crystal  space group  system  measured  functional  remark  result
1T-VS2  P-3m1  at 4.5 GPa  -  SCAN+rVV10  -  average DOS within approximately ±0.2 eV of the Fermi level 0.668 states/eV per atom; mean Fermi velocity ⟨vF⟩ 3.470 10⁵ m/s
Au3Cu2  P-3m1  +3.6% uniaxial strain along [11-20]  -  r2SCAN  -  mean atomic volume 16.4 A^3/atom
orthorhombic Ga2Ca2O5  Ima2, No. 46  biaxial ε∥ = +1%, (001) plane  -  PET-OMat-S (machine-learned potential)  -  strain energy per atom 1.878 meV per atom; average in-plane stress (tensile positive) 2.417 GPa
tetragonal tantalum phosphide  I41md, No. 109  biaxial ε∥ = +1.5%, (100) plane  unstrained TaP (I41md): density = 11.143 g/cm³ (X-ray); unstrained TaP (NbAs type, I41md): a = 3.319, c = 11.341 Å  r2SCAN  -  cell parameter along the c axis 11.59 Å; crystallographic density Dx 10.97 g/cm3; average nearest-neighbor distance 2.542 Å; minimum distance from P to its nearest neighbors 2.538 Å; first-shell P bond distance (max.) 2.554 Å; strain along the (100) plane normal -1.182 %
Ir5RhCo10  C222  -  -  optPBE-vdW  doubtful  magnetic moment per atom 0.77 μ_B/atom
RbCuSi2  P42/mmc  -  -  PBEsol  doubtful: it relaxed to a cell whose proportions differ from the given one's by over 8%  E_f 0.67 eV per atom
tetragonal SnIn3Ni12  P4/mmm, No. 123  -  -  r2SCAN+rVV10  -  average DOS within approximately ±0.4 eV of the Fermi level 0.722 states/eV per atom; spin polarization around the Fermi energy -45.75 %; largest on-site spin moment 0.345 μB
monoclinic LaIBr  P21/m, No. 11  -  -  TM  -  average DOS within approximately ±0.2 eV of the Fermi level 0.714 states/eV per atom
simple hexagonal germanium  -  -  Ge (Fd-3m): volume = 22.64 Å³/atom (298 K, diffraction)  PET-MAD-S 1.6 (machine-learned potential)  -  mean atomic volume 18.6 A^3/atom
AlB4P5  Imm2  -  -  PBEsol  -  computed bandgap energy 0.20 eV
CdLaAu2Zn2  P-3m1  -  -  PBEsol  doubtful: it relaxed to a cell whose proportions differ from the given one's by over 8%  lowest zone-center optical phonon frequency (negative if imaginary) 58.66 cm^-1
trigonal PbGeSi  P-3m1, No. 164  biaxial ε∥ = +2.4%, (0001) plane  -  mTASK  -  average DOS within approximately ±0.2 eV of the Fermi level 0.421 states/eV per atom
orthorhombic CoFeMn2  Amm2, No. 38  biaxial ε∥ = +1%, (001) plane  -  PBEsol  -  average DOS within approximately ±0.2 eV of the Fermi level 1.324 states/eV per atom; strain energy per atom 3.602 meV per atom; average in-plane stress (tensile positive) 5.664 GPa
orthorhombic TaV2Ge6  C222, No. 21  keeping the Hf2TaGe6 lattice  -  HSE06  -  computed bandgap energy 0.00 eV
pyrochlore Lu2V2O7  Fd-3m  spins alternating (001) planes  -  r2SCAN  -  crystallographic density Dx 7.673 g/cm3; average nearest-neighbor distance 1.991 Å
triclinic C10H8BCl2N2  P-1, No. 2  under 1 GPa  C10H8BCl2N2 (P-1) at ambient pressure: volume = 11.18 Å³/atom (100 K, diffraction)  rVV10  doubtful: the cell isn't fully relaxed  mean atomic volume 10.2 A^3/atom
tetragonal Pt3Zr  I4/mmm, No. 139  keeping the ZrAl3 lattice  -  r2SCAN  -  average nearest-neighbor distance 2.788 Å; mean bond length between the Pt site and its 12 nearest neighbours 2.920 Å
Mg2PbCl6  P-31m  +3% biaxial strain in the (0001) plane  -  r2SCAN  doubtful  directional harmonic mean hole mass ⟨1/mh*⟩⁻¹ 1.090 m_e
trigonal Mg6S2SeTe3  P3m1, No. 156  -  -  PBEsol+D3  -  directional harmonic mean hole mass ⟨1/mh*⟩⁻¹ 0.503 m_e
tetragonal PbPd2Sc2  P4/mbm, No. 127  biaxial ε∥ = -3%, (110) plane  -  HSE06  doubtful  average DOS within approximately ±0.2 eV of the Fermi level 0.307 states/eV per atom
Pb4SnS3Se2  I4/mmm  -  -  N12  -  mean atomic volume 26.9 A^3/atom
triclinic HfCaSiGeO7  P1, No. 1  -  -  r2SCAN  -  mean atomic volume 12.8 A^3/atom
monoclinic NbTaY2O8  P2, No. 3  -  -  HSE06  -  onset energy of strong light absorption (abs. coeff. 10/μm) 5.872 eV; R at 589 nm 12.52 %; refractive index at 589 nm 2.095; extinction coefficient at 589 nm 0.000; refractive index at 193 nm 2.912; extinction coefficient at 193 nm 0.652
NaHSe  P21/m  -  -  PET-MAD-S 1.6 (machine-learned potential)  without LO-TO splitting  top zone-centre optical mode 2341 cm^-1